Simulation summary

Q: What does DFT-PBE give for a 2D form of chromium silicon telluride (CrSiTe3) in R-3 (2-layer stack)?
A: The maximum spin magnetic moment on a single atom is 2.900 μ_B.

Task: estimate the PBE+U result for ScBi2FeO6 in R3 (remark: not the ground state).
Answer: maximum spin magnetic moment on a single atom 4.123 μ_B

Q: What does DFT-PBEsol give for Cu2Sb-type manganese aluminum germanide(001) in P4/nmm (5.8 Å thick film)?
A: The maximum spin magnetic moment on a single atom is 2.106 μ_B.

When MnBi2Te4 (R-3m) is measured, the ordered moment is 4.04 μB (for Mn, 10 K, neutron powder diffraction).
Q: What does PBE+U give for MnBi2Te4 in R-3m?
A: The maximum spin magnetic moment on a single atom is 4.498 μ_B.

Q: What does PBE+D3 give for a neutral B-on-P antisite in AlBNP in P3m1 (under -1% of biaxial strain in the (0001) plane (on the ordered crystal's own axes), 36-atom cell)?
A: The maximum spin magnetic moment on a single atom is 0.015 μ_B.

Task: estimate the HSEsol result for BaFeO3 in Pm-3m.
Answer: maximum spin magnetic moment on a single atom 3.470 μ_B

Task: estimate the LDA+U result for a 2D form of MnCrAl2O4Cl4 in Fmm2 (2-layer stack).
Answer: maximum spin magnetic moment on a single atom 3.925 μ_B

Task: estimate the rev-vdW-DF2 result for a 2D form of MnNiP2S6 in C2 (2-layer stack).
Answer: maximum spin magnetic moment on a single atom 4.241 μ_B

Q: What does DFT-PBEsol give for nickel gallium sulfide (NiGa2S4) in C2/m?
A: The maximum spin magnetic moment on a single atom is 1.124 μ_B.

Q: What does DFT (LDA) give for a 2D form of rhombohedral chromium trichloride in R-3 (1L)?
A: The maximum spin magnetic moment on a single atom is 3.121 μ_B.

Q: What does DFT-PBEsol give for MnNi2TiO6 in R3?
A: The maximum spin magnetic moment on a single atom is 2.359 μ_B.

Task: estimate the DFT-HSE06 result for an indium dopant on a tungsten site (In_W) in a sheet of WSeTe (1/12 substitution).
Answer: maximum spin magnetic moment on a single atom 0.296 μ_B

Task: estimate the DFT-PBE result for Rb2MnS2 in Ibam (remark: not the ground state).
Answer: maximum spin magnetic moment on a single atom 4.075 μ_B

Q: What does r²SCAN+rVV10 give for rutile vanadium dioxide(100) in P4_2/mnm (6.8 Å thick film) (remark: doubtful: differences from other cells or methods may come from unequal k-meshes, smearings or other settings)?
A: The maximum spin magnetic moment on a single atom is 1.220 μ_B.

Q: What does HSEsol give for a 2D form of MnFeP2Te6?
A: The maximum spin magnetic moment on a single atom is 4.130 μ_B.

Q: What does DFT-PBE give for HfTiMo2O8 in P2 (remark: doubtful)?
A: The maximum spin magnetic moment on a single atom is 1.636 μ_B.

Q: What does PBE+U give for cobalt metastannate (CoSnO3) in R3c (remark: not the ground state)?
A: The maximum spin magnetic moment on a single atom is 2.641 μ_B.

Task: estimate the DFT-HSE06 result for a neutral indium antisite on the antimony site (In_Sb) in indium(III) antimonide (InSb) in P3m1 (supercell size: 36 atoms).
Answer: maximum spin magnetic moment on a single atom 0.000 μ_B

Task: estimate the DFT-PBE result for a neutral Hf vacancy (site 2 of 2) in HfTiO4 in Cm (36-atom cell).
Answer: maximum spin magnetic moment on a single atom 0.573 μ_B

Q: What does DFT-PBEsol give for a neutral Ge vacancy (site 1 of 2) in GeSi2N4 in Pm (28-atom cell) (remark: doubtful)?
A: The maximum spin magnetic moment on a single atom is 0.683 μ_B.

Task: estimate the PBE+U result for MnCoF4 in Cmm2.
Answer: maximum spin magnetic moment on a single atom 4.258 μ_B

Task: estimate the DFT-PBE result for CrGaS2Br2 in Pmm2.
Answer: maximum spin magnetic moment on a single atom 3.216 μ_B

Q: What does rev-vdW-DF2 give for a 2D form of CdNi2Br6 in C2/m (2-layer stack)?
A: The maximum spin magnetic moment on a single atom is 1.353 μ_B.

Task: estimate the DFT-r2SCAN result for potassium hexafluororhodate(IV) (K2RhF6) in P-3m1.
Answer: maximum spin magnetic moment on a single atom 0.587 μ_B

Task: estimate the r²SCAN+rVV10 result for O3-type sodium chromium disulfide(11-20) (7.1 Å thick film).
Answer: maximum spin magnetic moment on a single atom 2.840 μ_B

Q: What does DFT-PBE give for matlockite-type praseodymium oxychloride?
A: The maximum spin magnetic moment on a single atom is 1.909 μ_B.

Q: What does DFT (LDA) give for MnZnS2 in P3m1 (remark: not the ground state)?
A: The maximum spin magnetic moment on a single atom is 4.411 μ_B.

In experiments on LaFeO3 (orthorhombic perovskite, Pnma), the ordered moment is 3.9 μB (for Fe).
Task: estimate the DFT-PBE result for rhombohedral lanthanum orthoferrite.
Answer: maximum spin magnetic moment on a single atom 3.721 μ_B

Task: estimate the DFT-PBE result for a neutral Al vacancy (site 5 of 6) in Al6P5As in P3m1 (36-atom cell).
Answer: maximum spin magnetic moment on a single atom 0.162 μ_B

When NiWO4 (P2/c) is measured, the ordered moment is 2.25 μB (for Ni, by neutron diffraction, on a single crystal).
Task: estimate the PBE+U result for nickel(II) tungstate (NiWO4) in P2/c.
Answer: maximum spin magnetic moment on a single atom 1.691 μ_B

Q: What does DFT-PBEsol give for VNbO4(100) in Imm2 (8.0 Å thick film)?
A: The maximum spin magnetic moment on a single atom is 1.735 μ_B.

Q: What does DFT-PBE give for a tellurium dopant on a bromine site (Te_Br) in potassium bromide (KBr) in R-3m (1-in-16 doping, with -2.4% equibiaxial strain parallel to (111)) (remark: doubtful)?
A: The maximum spin magnetic moment on a single atom is 0.340 μ_B.